Calculated properties

Crystal  Space group  Case  Functional  Remark  Result  experimental value
W4S5Se3  P1  -  LDA  doubtful: it includes the strain energy of another functional's geometry  ΔE_f -0.87 eV atom⁻¹  -
TiW3Al2C2 (titanium tungsten aluminum carbide)  P-3m1  P-3m1 ordering, 17% unlike pairs  MACE-MPA-0 (machine-learned potential)  -  average volume per atom 13.3 Å3/atom  -
InGaSe2 (indium gallium selenide)  R3m  -  PBE+D4  -  ΔE_f -0.48 eV atom⁻¹  -
SnReSe4  P-3m1  -  TPSS  -  electronic density of states near the Fermi level (within about 0.2 eV) 0.438 states/eV per atom; spin polarization ratio near the Fermi energy 57.10 %; largest on-site spin moment 0.907 μ_B  -
cadmoselite (CdSe)  -  biaxial ε_∥ = +1.5%, (0001) plane  SevenNet-0+D3(BJ) (machine-learned potential)  without LO-TO splitting  highest optical phonon frequency at Γ 177 cm^-1  -
Cs2HgSe  Pm-3m  -  MACE-MPA-0 (machine-learned potential)  -  bulk modulus K 7 GPa  -
Co2GeSi  Pmn21  -  r²SCAN  -  electronic density of states near the Fermi level (within about 0.2 eV) 0.264 states/eV per atom; spin polarization ratio near the Fermi energy -2.71 %; largest on-site spin moment 0.574 μ_B  -
In2Te3 (indium telluride)  P3m1  -  PBE+D3(BJ)  -  average volume per atom 36.5 Å3/atom  In2Te3 (F-43m): volume 35.18 Å³/atom (diffraction)
Zr2TiSiO8  Cmm2  -  rigid-ion Morse (force field)  -  modulus of rigidity (Hill average) 131.2 GPa; Young's modulus E in the Hill approximation 336.1 GPa; ν (Hill average) 0.281; longitudinal sound velocity v_l (polycrystalline) 9.438 km/s; polycrystalline transverse sound velocity 5.208 km/s; Debye temperature (elastic) 775.6 K  -
GeSi2  P3m1  -  rev-vdW-DF2  doubtful: it includes the strain energy of another functional's geometry  ΔE_f 0.02 eV atom⁻¹  -
orthorhombic GeS  -  -  rVV10  -  mass per unit volume 3.913 g/cm^3; average nearest-neighbor distance ⟨d_NN⟩ 2.487 Å; cell parameter a 10.81 Å; b-axis lattice constant 3.728 Å; c-axis length 4.410 Å; mean distance between the sulfur site and the 3 closest atoms 2.488 Å  density 4.24 g/cm³ (single crystal, 298 K), a = 10.44, b = 3.65, c = 4.3 Å (diffraction, on the paper's own axes)
TiB2 (titanium boride)  P6/mmm  pressurized to 16 GPa  PBEsol  -  average volume per atom 7.9 Å3/atom  TiB2 (P6/mmm) at ambient pressure: volume 8.59 Å³/atom (diffraction)